[r2SCAN+U] monoclinic TiGaO₃ (space group P2₁/m): volume = 15.2 Å³ per atom
[DFT-r2SCAN] tetragonal Ti₂Se (space group P4/nmm) (remark: the magnetic order is undecided): magnetic moment = 0.34 μB per atom
[DFT-r2SCAN] tetragonal V₄Cu₁₁O₁₆ (space group P4̄m2): density = 5.35 g/cm³, energy above competing phases = 39 meV/atom, cohesive energy = 4.85 eV/atom, states at Fermi level = 0.32 per eV per atom
[DFT-HSE06] monoclinic CoNiNa₂O₄ (space group C2/c): calculated least direct gap = 2.31 eV
[r2SCAN+DMFT at 600 K with a fixed double counting] tetragonal Pd₁₃Ni₃Te₂ (space group P4/mmm): magnetic ions' share of the states at the poorer edge of the gap by DMFT, taken as 0 if there is no gap or a wide band sets it = 0.00 %
[DFT-r2SCAN] CoPd2Be3 (space group P-3m1): largest atomic moment = 1.04 μB, magnetisation = 0.00 T, size of the spin polarisation at Fermi level = 0.00 %, lead of parallel spins over the best other order = -35 meV per magnetic atom
[DFT-r2SCAN] tetragonal GaZn₂AsN₄ (space group I4̄2m): density = 6.07 g/cm³, energy above competing phases = 31 meV/atom, cohesive energy = 3.70 eV/atom
[r2SCAN+rVV10] orthorhombic GaGeF₇ (space group Imma): formation energy = -2.74 eV per atom
[the learned potential PET-OMATPES, at its own relaxed structure and not DFT's] MnCu4C2S2 (space group R-3m): volume in a learned potential, at its own relaxed structure = 13.37 Å³ per atom, formation energy in a learned potential, at its own relaxed structures = 0.027 eV per atom, energy above rivals in a learned potential, at its own relaxed structures = 350 meV per atom
[DFT-r2SCAN] MnFe5B3 (space group C222): formation energy = -0.23 eV per atom
[r2SCAN+rVV10] 1T-stannic selenide (space group P3̄m1): shear modulus = 20 GPa, Young's modulus = 49 GPa
[r2SCAN+U] hexagonal MoNi₂O₆ (space group P6₃22): magnetic moment = 0.22 μB per atom
[r2SCAN+rVV10] Bi2Zn2Mn3In4Te8 (space group P-3m1): formation energy = -0.34 eV per atom
[DFT-r2SCAN] monoclinic AlFe₂MnY₄O₁₂ (space group P2₁/c): density = 5.59 g/cm³, energy above competing phases = 19 meV/atom, cohesive energy = 6.39 eV/atom
[DFT-r2SCAN] Ti2CuSn (space group I4/mcm) (remark: the magnetic order is undecided): largest atomic moment = 0.76 μB, magnetisation = 0.00 T, size of the spin polarisation at Fermi level = 0.00 %, lead of parallel spins over the best other order = -3 meV per magnetic atom
[DFT-r2SCAN] orthorhombic PtCo₂Sc (space group Fmmm) (remark: the magnetic order is undecided): magnetic moment = 0.91 μB per atom
[DFT-r2SCAN] Mg2ScN2H (space group P-3m1): density = 3.04 g/cm³, cohesive energy = 4.37 eV/atom
[DFT-HSE06] cubic GeV₂S₄ (space group Fd3̄m): calculated least direct gap = 0.33 eV
[r2SCAN+U] triclinic Mg₄La₃Sb₅O₂₁ (space group P1): volume = 12.7 Å³ per atom
[r2SCAN+rVV10] tetragonal HfHO (space group P4̄m2): volume = 9.8 Å³ per atom
[PET-MAD, harmonic, on a structure that the potential relaxed and DFT didn't] monoclinic IrNbAlTe₅ (space group P2₁/m): lowest optical phonon at Γ (negative if imaginary) by a learned potential = 4 cm⁻¹, highest phonon at Γ without the LO shift by a learned potential = 405 cm⁻¹, lowest phonon among the waves that double the cell (negative if imaginary) by a learned potential = -43 cm⁻¹, most imaginary phonon (negative, or 0 if there is none) by a learned potential = -43 cm⁻¹, top of the phonon spectrum by a learned potential = 405 cm⁻¹
[DFT-r2SCAN] tetragonal ordered Ba₀.₈Sr₀.₂O (space group I4/m): bulk modulus = 78 GPa
[DFT-r2SCAN] trigonal Sc₂Mg₂O₅ (space group P3̄): formation energy = -3.40 eV per atom
[DFT-r2SCAN] NaSc3Ti5V6N15 (space group C2): density = 5.20 g/cm³, energy above competing phases = 54 meV/atom, cohesive energy = 6.16 eV/atom, states at Fermi level = 0.25 per eV per atom
[DFT-r2SCAN] cubic ZnIr₄Zr₃ (space group Im3̄m) (remark: the magnetic order is undecided): magnetic moment = 0.09 μB per atom
[DFT-HSE06] tetragonal manganous oxide (MnO) (space group I4̄m2): calculated least direct gap = 1.93 eV, density = 4.50 g/cm³, energy above competing phases = -105 meV/atom; vs observed: MnO (Fm-3m): density = 5.46 g/cm³ (298 K)
[PBEsol+DMFT at 600 K] Sr2MnO4 (space group I4/mmm), double counting: following, bands: pbesol, kelvin: 600: magnetic ions' share of the states at the poorer edge of that gap = 62 %
[DFT-HSE06] orthorhombic lanthanum cobaltate (LaCoO₃) (space group Pnma): mean altermagnetic splitting in HSE06 = 0.022 eV
[DFT-HSE06] Ir(OH)3 (space group P212121): calculated band gap = 3.68 eV
[DFT-r2SCAN] trigonal Sn₂C (space group P3̄m1): formation energy = 0.05 eV per atom
[r2SCAN+U] monoclinic copper metagermanate (CuGeO₃) (space group Cc): calculated band gap = 1.43 eV; vs observed: CuGeO3 (orthorhombic chain germanate, Pmma): band gap = 3.5 eV (optical absorption)
[r2SCAN+rVV10] VO2(B) (space group C2/m): density = 4.11 g/cm³, cohesive energy = 6.22 eV/atom, states at Fermi level = 0.33 per eV per atom; vs observed: density = 4.05 g/cm³ (VO2(B)); VO2 (monoclinic, P21/c): cohesive energy = 5.9241 eV per atom (0 K)